First-principles data

compound  space group  functional  volume per atom [Å³/atom]  observed
CeB2C2  No. 127  SevenNet-0 (machine-learned potential)  11  volume 11.22 Å³/atom (diffraction)
ordered AlP0.5As0.5  No. 160  DFT (PBEsol)  22  -
ordered Mg0.5Zn0.5O  No. 123  r2SCAN meta-GGA  10  -
LaYO3  P3m1  DFT-LDA  14  -